Simulation summary

cubic Cs₂GeCl₆ in Fm3̄m, no. 225 by PBE0@PBE → calculated E_g 4.27 eV
Sn2GeSi5 in Cmm2 by HSEsol → calculated E_g 0.65 eV
monoclinic Ni₃Al₄ in C2/m, no. 12 by DFT-LDA → calculated E_g 0.00 eV
hexagonal ordered Cd₀.₅Zn₀.₅S in P6₃mc, no. 186, +1% equibiaxial strain in (101̄0) by GGA-PBEsol → calculated E_g 1.19 eV
monoclinic MgMnSe₂ in Cm, no. 8, +1% equibiaxial strain in (001) by GGA-PBE → calculated E_g 0.93 eV
hexagonal AlBP₂ in P6̄m2, no. 187 by r2SCAN+SOC → calculated E_g 0.48 eV
cubic perovskite PbSnO₃ in Pm3̄m, no. 221 by GGA-PBEsol → calculated E_g 0.95 eV [experimental value: PbSnO3 (Fd-3m): band gap 2.8 eV (powder, UV-vis diffuse reflectance)]
orthorhombic ordered In₀.₅Al₀.₅As₀.₅P₀.₅ in Pmm2, no. 25 by GW (G₀W₀@PBE) → calculated E_g 1.62 eV
tetragonal CoPd₃ in P4/mmm, no. 123, 4 GPa by WC → calculated E_g 0.00 eV
rhombohedral ordered Hg₀.₅Zn₀.₅Se₀.₅Te₀.₅ in R3m, no. 160 by HSE → calculated E_g 0.28 eV
tetragonal PbBr₂ in P4₂/mnm, no. 136, -0.5% equibiaxial strain in (001) by HSE06@PBE → calculated E_g 3.19 eV [experimental value: unstrained PbBr2 (Pnma): optical gap 3.93 eV (8 K, two-photon excitation spectroscopy)]
FeOCl-type TiNBr, -4.5% strain along the [001] axis, no transverse cell relaxation by GLLB-SC → calculated E_g 1.60 eV
rhombohedral ordered PbSe₀.₅Te₀.₅ in R3̄m, no. 166 by r²SCAN → calculated E_g 0.89 eV [experimental value: PbSe0.5Te0.5 (alloy, Fm-3m): band gap 0.3 eV (300 K, optical gap)]
monoclinic ordered InSe₀.₅S₀.₅ in Pm, no. 6, -1.2% equibiaxial strain in (001) by DFT-LDA → calculated E_g 0.49 eV
monoclinic ordered In₀.₅Al₀.₅N in Cm, no. 8, under biaxial strain of +2.4% in the (100) plane, other dimensions fixed by HSE06@PBE → calculated E_g 1.99 eV [experimental value: In0.5Al0.5N (alloy, wurtzite, P63mc): optical gap 2.56 eV (film, sputtered on sapphire, degenerate n-type 10^20-10^21 cm-3, Burstein-Moss shifted)]
monoclinic TaWTi₆C₈ in P2/m, no. 10 by LAK → calculated E_g 0.00 eV